Calculated properties

Calculations on rhombohedral YSc$_4$N$_5$ (R$\bar{3}$m) (uniaxial strain ε = -1% along [0001]) with DFT (PBEsol) yield a calculated band gap of 0.00 eV. Calculations on rock salt ZrN (Fm$\bar{3}$m) with DFT (PBE) (remark: without LO-TO splitting) yield a highest Γ-point phonon frequency of 477 cm-1. With CHGNet 0.3.0 (machine-learned potential), we obtain for FeSi-type OsSi (P213) a cell volume per atom of 13.5 Å3/atom. When it is measured, the volume is 13.22 Å³/atom (diffraction). Calculations on In2Pb (Fm-3m) with DFT (PBEsol) yield a lowest Γ-point phonon frequency excluding acoustic modes (imaginary reported as negative) of 81.38 cm-1. Calculations on cubic MnFe (Pm$\bar{3}$m) (uniaxial strain ε = +1.5% along [111]) with DFT (PBEsol) yield a mean density of states in a window of roughly ±0.2 eV centred on E$_F$ of 1.144 states/eV per atom, a mean Fermi speed of 3.100 10⁵ m/s, a spin polarization near the Fermi level of 49.78 %, a maximum atom-resolved spin moment of 1.638 μB, an elastic strain energy of 2.928 meV atom⁻¹ and a tension-positive uniaxial stress of 5.889 GPa. Calculations on In2Ga3Sb5 (Imm2) (-1.2% uniaxial strain along [100]) with PET-MAD-S 1.6 (machine-learned potential) yield a cell volume per atom of 31.1 Å3/atom. Calculations on trigonal LiCuSn$_2$ (P$\bar{3}$m1) with MACE-MPA-0 (machine-learned potential) yield a cell volume per atom of 21.3 Å3/atom. Calculations on rhombohedral graphite (C) with rev-vdW-DF2 yield an a-axis length of 2.466 angstrom, a c lattice constant of 9.975 angstrom, a density of 2.279 g/cm^3, an average nearest-neighbor distance of 1.424 angstrom, a minimum first-shell coordination distance d$_{min}$ of C of 1.424 angstrom and a longest C–neighbour distance in the first coordination sphere of 1.424 angstrom. As measured, it has a = 2.461, c = 10.064 Å (graphite β, rhombohedral, 298 K). As measured, C (pyrolytic carbon) has a density of 2.2 g/cm³ (293 K).